- RbO4I (I41/a): PBE density ρ 3.716 g/cm3, average distance from each atom to its closest neighbor 2.000 Å, cell length a 6.060 Å, c lattice constant 13.45 Å, average distance from the Rb site to its 8 nearest neighbors 3.032 Å [measured: density = 3.918 g/cm³ (tetragonal H0_4), a = 5.92, c = 13.05 Å (scheelite type)]
- tetragonal Sr$_{4}$As$_{2}$O (#139), uniaxial ε_[110] = +3%, ε$_{⊥}$ = 0: revPBE ΔE vs. the undeformed cell 6.585 meV per atom, uniaxial stress σ (positive in tension) 2.360 GPa
- IrSi (P213): PBE cell length a 4.770 Å, density ρ 13.49 g/cm3, average distance from each atom to its closest neighbor 2.482 Å [measured: IrSi (Pnma): density = 13.1 g/cm³]
- orthorhombic WIrCoNi (#47): PBE formation enthalpy -0.1 eV/atom
- rhombohedral Ba$_{4}$HfO$_{6}$ (#167), (0001)-plane biaxial strain: +1%: SCAN calculated band gap 3.4 eV
- trigonal Cs$_{2}$BaZrS$_{4}$ (#164): TPSS near-Fermi-level density of states (DOS, window half-width ≈ 0.2 eV) 0.965 states/eV per atom
- tetragonal HfNbN$_{2}$ (#123): PBE formation enthalpy -1.5 eV/atom
- GST124, 2D sheet: optB88-vdW (remark: doubtful) ionization potential 5.5 eV
- monoclinic HfW$_{2}$N$_{3}$ (#10), under 10 GPa pressure: PBEsol volume per atom 10 A^3/atom
- Sr2ZrTiO6 (Amm2): PBE+rVV10L (remark: doubtful: it includes the strain energy of another functional's geometry) formation enthalpy -3.3 eV/atom
- orthorhombic PtPdSi$_{2}$ (#31), under 12 GPa pressure: r2SCAN calculated band gap 0.0 eV
- defect pyrochlore silver tantalate, (110)-plane biaxial strain: +1.2%: r2SCAN volume per atom 14 A^3/atom [measured: unstrained AgTaO3 (R3c): volume = 12.10 Å³/atom (diffraction)]